{"compound": "Nb3Fe8Al intermetallic", "space_group": "P3m1", "method": "DFT (r2SCAN)", "volume [Å³ per atom]": 13.4}
{"compound": "CuAl2-type Zr2Ni", "system": "nonmagnetic calculation", "method": "DFT (r2SCAN)", "energy of formation [eV per atom]": -0.30, "measured": "Zr2Ni (I4/mcm): formation enthalpy -93.61 kJ/mol (298 K, direct synthesis calorimetry)"}
{"compound": "magnesium nickel tin oxide MgNiSnO4", "space_group": "Imma", "system": "(001) facet", "method": "DFT (r2SCAN)", "surface energy [J/m²]": 1.45}
{"compound": "nickel zinc silicide Ni2ZnSi2", "space_group": "P-3m1", "system": "(10-10) facet, nonmagnetic calculation", "method": "DFT (r2SCAN)", "work function [eV]": 4.57}